GeSiN2O in Cm, -3.6% biaxial strain in the (001) plane, other dimensions held by PBEsol => energy relative to the unstrained cell 31.49 meV/atom, mean in-plane stress, positive in tension -11.31 GPa
cubic Ni2MgSn in #225 by WC => volume 14.3 Å³/atom; vs experimental value: volume = 14.17 Å³/atom (diffraction)
trigonal TaWMoP3 in #156 by PBEsol => resistivity times mean free path, ρλ (along c) 10.82 10⁻¹⁶ Ω m²
cubic PtAg2 in #225 by PBEsol => calculated band gap 0.00 eV
L10 CoPt in P4/mmm by PBEsol => density of states within about 0.2 eV of the Fermi level 1.108 states/eV per atom, mean Fermi velocity 3.874 10⁵ m/s, spin polarisation near the Fermi level -61.96 %, largest spin moment on one atom 1.817 μB, energy relative to the CsCl type structure -192.4 meV/atom; vs experimental value: ordered moment = 1.7 μB (for Co, on a powder)
PtFe in R-3m, -1% biaxial strain in the (0001) plane by MACE-MPA-0 (machine-learned potential) (remark: not the ground state) => energy relative to the unstrained cell 2.846 meV/atom, mean in-plane stress, positive in tension -3.305 GPa
rhombohedral ordered PbZr0.5Ti0.5O3 in #160, (0001)-plane biaxial strain: +0.8% by PBEsol => strain normal to the (0001) plane -0.622 %
monoclinic Zr2TiN3 in #12, ordered, space group C2/m, 50% unlike pairs by BLYP => density of states within about 0.4 eV of the Fermi level 0.410 states/eV per atom